Simulation summary

Formula; Symmetry; System; Functional; Atomic volume [Å3/atom]; expt.
4H-silicon carbide; -; +4.5% biaxial strain in the (0001) plane; PET-OMat-S (machine-learned potential); 11.4; unstrained SiC (R3m): volume 10.35 Å³/atom (diffraction)
Mg2CdIn2SiO8; Cm; +0.8% biaxial strain in the (001) plane; PBE; 12.5; -
orthorhombic TaZrTi2Si8; No. 38; -; PET-MAD-S 1.6 (machine-learned potential); 14.8; -
rhombohedral Ga2TeSe; No. 160; -; PBE+D3; 28.4; -
trigonal Hg2SnS3; No. 164; -; r2SCAN; 21.9; -
β-sodium gallate; -; -; PBEsol; 13.2; volume 13.12 Å³/atom (diffraction)
tetragonal CoPdFe; No. 107; -; PBE; 13.0; -
cubic LiMg2Pt; No. 225; -1% biaxial strain in the (111) plane; PET-OMAD-S (machine-learned potential); 15.9; -
orthorhombic LaGeNO2; No. 24; -; SevenNet-l3i5 (machine-learned potential); 12.1; -
rhombohedral In5PAs2Sb2; No. 160; +3% biaxial strain in the (0001) plane; PBE; 33.0; -
trigonal Lu2YSc3O9; No. 156; -1.5% biaxial strain in the (0001) plane; r2SCAN; 11.9; -
orthorhombic Mn2Fe2PdNi3; No. 47; -1.5% uniaxial strain along [010]; MACE-MPA-0 (machine-learned potential); 12.3; -
Ge2Si; P3m1; -; PET-OMAD-S (machine-learned potential); 21.7; -
tetragonal TaNbO5; No. 107; -; PET-OMat-S+D3(BJ) (machine-learned potential); 19.3; -
monoclinic LiVS2 (lithium vanadium disulfide); No. 12; -; PBEsol; 14.5; LiVS2 (P-3m1): volume 15.19 Å³/atom (diffraction)
tetragonal SiS2; I-42d; +0.75% biaxial strain in the (001) plane; r2SCAN; 22.4; unstrained SiS2 (I-42d): volume 21.34 Å³/atom (diffraction)